Calculated properties

[MS2] Hf3Mo3Sn2 [R32, no. 155]: density of states within about 0.2 eV of the Fermi energy = 0.956 states/eV per atom
[DFT-PBE] calcite-type VBO3 [R-3c, no. 167], (0001)-plane biaxial strain: +1%: density of states within about 0.2 eV of the Fermi energy = 0.443 states/eV per atom, spin polarization near E_F = 100 %, largest local magnetic moment (spin contribution) = 1.607 μB, strain-induced change in total energy = 2.218 meV/atom, ⟨σ_∥⟩ (tension positive) = 3.936 GPa
[DFT-PBEsol] NiFe2 [Fm-3m, no. 225]: density of states within about 0.2 eV of the Fermi energy = 1.149 states/eV per atom, spin polarization near E_F = -71.43 %, largest local magnetic moment (spin contribution) = 2.723 μB
[DFT-PBE] ZrTaC2 [R-3m, no. 166]: density of states within about 0.2 eV of the Fermi energy = 0.282 states/eV per atom, Fermi-surface average of v_F = 7.301 10⁵ m/s
[GFN1-xTB (tight binding)] InB3N4 [R3m], at 3 GPa (remark: doubtful: it relaxed to a cell whose proportions differ from the given one's by over 8%): density of states within about 0.2 eV of the Fermi energy = 0.766 states/eV per atom
[DFT-PBEsol] Hg3Zn [I4/mmm]: density of states within about 0.2 eV of the Fermi energy = 0.310 states/eV per atom, structural energy difference relative to the Pm-3m form = -0.64 meV/atom
[DFT-PBEsol] TaZrCN [P3m1, no. 156], +2.4% strain along [1-100], no Poisson relaxation: density of states within about 0.2 eV of the Fermi energy = 0.734 states/eV per atom, Fermi-surface average of v_F = 2.927 10⁵ m/s, strain-induced change in total energy = 9.309 meV/atom, tension-positive uniaxial stress = 10.91 GPa
[DFT-PBEsol] AlB2-type ZrB2: density of states within about 0.2 eV of the Fermi energy = 0.105 states/eV per atom
[LAK] Nb3W4Mo [Cmm2, no. 35], +2% equibiaxial strain in (001), other strain components zero: density of states within about 0.2 eV of the Fermi energy = 0.645 states/eV per atom
[DFT-PBE] cubic LaTiO3: density of states within about 0.2 eV of the Fermi energy = 0.427 states/eV per atom
[DFT-r2SCAN] VAsCl, 2D form (remark: doubtful): density of states within about 0.2 eV of the Fermi energy = 0.359 states/eV per atom, spin polarization near E_F = 9.93 %
[DFT-PBE] SrCu2N2 [P2/m, no. 10], (010)-plane biaxial strain: +0.75%: density of states within about 0.2 eV of the Fermi energy = 0.711 states/eV per atom, strain-induced change in total energy = 0.734 meV/atom, ⟨σ_∥⟩ (tension positive) = 1.163 GPa
[DFT-PBEsol] La8S [P-62m, no. 189]: density of states within about 0.2 eV of the Fermi energy = 1.338 states/eV per atom
[DFT-r2SCAN] Hf4CN3 [Pm-3m], +0.5% biaxial strain in the (001) plane: density of states within about 0.2 eV of the Fermi energy = 0.260 states/eV per atom, strain-induced change in total energy = 1.081 meV/atom, ⟨σ_∥⟩ (tension positive) = 3.262 GPa
[DFT-PBE] Pt4AgLiIn2 [P4/mmm, no. 123]: density of states within about 0.2 eV of the Fermi energy = 0.298 states/eV per atom
[DFT-PBE] ZrTaGe2 [Pmm2], at 2.5 GPa: density of states within about 0.2 eV of the Fermi energy = 0.469 states/eV per atom
[MS2] TaHfSi [P3212]: density of states within about 0.2 eV of the Fermi energy = 0.645 states/eV per atom
[DFT (LDA)] TiW4Ru5 [P4/mmm, no. 123]: density of states within about 0.2 eV of the Fermi energy = 0.860 states/eV per atom
[DFT-PBEsol] CoCu [P63/mmc]: density of states within about 0.2 eV of the Fermi energy = 1.051 states/eV per atom, Fermi-surface average of v_F = 3.088 10⁵ m/s, spin polarization near E_F = -66.77 %, largest local magnetic moment (spin contribution) = 1.526 μB
[DFT-PBEsol] VAsBr, 2D form: density of states within about 0.2 eV of the Fermi energy = 0.980 states/eV per atom, spin polarization near E_F = 99.39 %, largest local magnetic moment (spin contribution) = 0.960 μB
[PBE+D3(BJ)] PtReS3Se [P3m1, no. 156]: density of states within about 0.2 eV of the Fermi energy = 0.884 states/eV per atom
[PW91] EuSnNAs [P3m1, no. 156] (remark: doubtful): density of states within about 0.2 eV of the Fermi energy = 0.667 states/eV per atom, spin polarization near E_F = -1.38 %
[optB88-vdW] MoReS4 [P-6m2, no. 187], under 0.5 GPa pressure: density of states within about 0.2 eV of the Fermi energy = 0.648 states/eV per atom
[LDA (VWN)] NbCu [R-3m, no. 166]: density of states within about 0.2 eV of the Fermi energy = 0.855 states/eV per atom, Fermi-surface average of v_F = 5.343 10⁵ m/s
[r2SCAN+D4] SbGaSeTe2 [R3m]: density of states within about 0.2 eV of the Fermi energy = 0.094 states/eV per atom
[AM05] L12 Pt3Sn [Pm-3m]: density of states within about 0.2 eV of the Fermi energy = 0.311 states/eV per atom, Fermi-surface average of v_F = 2.995 10⁵ m/s
[DFT-PBEsol] HfTaNbSi3 [I4mm, no. 107]: density of states within about 0.2 eV of the Fermi energy = 0.608 states/eV per atom, direction-averaged Drude plasma frequency = 4.897 eV, in-plane Drude plasma frequency = 4.771 eV, c-axis Drude plasma frequency = 5.140 eV, orientation-averaged ρλ product = 10.51 10⁻¹⁶ Ω m², ρ_0λ within the basal plane = 10.72 10⁻¹⁶ Ω m²
[SCAN] NiCuAl [I4mm, no. 107], +2% equibiaxial strain in (100), other strain components zero: density of states within about 0.2 eV of the Fermi energy = 0.452 states/eV per atom, Fermi-surface average of v_F = 6.485 10⁵ m/s
[DFT-PBEsol] TaSnSe4, 2D form, biaxially strained in plane by +4.8%: density of states within about 0.2 eV of the Fermi energy = 0.299 states/eV per atom, strain-induced change in total energy = 38.66 meV/atom, average in-plane stress (tensile positive) = 2.975 N/m
[DFT-PBEsol] MoFeAl6 [C2/m, no. 12], (100)-plane biaxial strain: +2.4%: density of states within about 0.2 eV of the Fermi energy = 0.536 states/eV per atom, strain-induced change in total energy = 13.71 meV/atom, ⟨σ_∥⟩ (tension positive) = 6.282 GPa
[DFT-PBEsol] Nb2CS MAX phase [P63/mmc]: density of states within about 0.2 eV of the Fermi energy = 0.416 states/eV per atom
[DFT-PBE] fcc Rh: density of states within about 0.2 eV of the Fermi energy = 1.340 states/eV per atom, Fermi-surface average of v_F = 5.958 10⁵ m/s, Hill-averaged shear modulus G_H = 154.7 GPa, Hill Young's modulus E_H = 387.6 GPa, elastic constant C11 = 418.1 GPa, elastic constant C12 = 182.7 GPa [experiment: shear modulus = 153 GPa, Young's modulus = 378.93 GPa (A1), C11 = 412.6 GPa (single crystal, 300 K), C12 = 194 GPa (fcc, 300 K)]